crystal & space group & system & method & remark & result & experiment \\
\hline
HgCd$_4$SSe$_4$ & #160 & - & PBEsol & - & volume 27.7 Å³ per atom & - \\
vacancy-ordered double perovskite Cs2PtCl6 & Fm-3m & +0.8% uniaxial strain along [110] & evGW0@r2SCAN & - & calculated smallest direct gap 5.045 eV & unstrained Cs2PtCl6 (Fm-3m): optical gap 2.16 eV (powder) \\
Ni$_7$Al & #139 & - & SevenNet-l3i5 (machine-learned potential) & without LO-TO splitting & highest zone-center phonon frequency 312 cm⁻¹ & - \\
V2CrMn & P4/mmm & - & PET-OMat-S (machine-learned potential) & - & volume 12.1 Å³ per atom & - \\
HfPdPtAl & #216 & - & HISS & - & volume 16.3 Å³ per atom & - \\
SrCaNb$_2$O$_6$ & #31 & - & SevenNet-0 (machine-learned potential) & - & formation energy -2.77 eV per atom & - \\
Pt$_2$BiSbAs$_2$ & #4 & - & PBEsol & - & formation energy -0.42 eV per atom & - \\
Ag2SiTe3 & Cm & +6.75% shear strain between [100] and [010] & r2SCAN & - & density of states within about 0.4 eV of the Fermi level 0.356 states/eV per atom; energy relative to the unstrained cell 2.112 meV/atom; shear stress 0.326 GPa & - \\
ThTeF$_2$ & #59 & - & rSCAN & - & calculated smallest direct gap 1.635 eV & - \\
LuPt$_3$Ge & #99 & - & PBEsol & - & elastic constant C33 218.5 GPa; elastic constant C44 27.01 GPa; Poisson's ratio (Hill average) 0.341; longitudinal speed of sound in a polycrystal 3.647 km/s; transverse speed of sound in a polycrystal 1.790 km/s; elastic Debye temperature 227.6 K & - \\
NaBaTeF & #129 & - & HSE06 & - & calculated smallest direct gap 3.464 eV & - \\
GaAlRe₂Si₂ & P2₁/m, No. 11 & - & HSE06 & - & calculated band gap 0.98 eV & - \\
Fe2Ti3O8 & C2/m & - & r2SCAN & - & mean distance from the Fe site to its 5 nearest neighbours 2.062 Å & - \\
GaInPAs & Pmm2 & at 1 GPa & GW (G0W0 from HSE06) & - & calculated smallest direct gap 1.454 eV & - \\
C$_2$H$_5$N$_3$O$_3$ & #9 & - & HSE06+D3 & - & calculated smallest direct gap 4.861 eV & - \\
Sr2UPbO6 & Fm-3m & - & PBEsol0 & - & calculated band gap 3.02 eV & - \\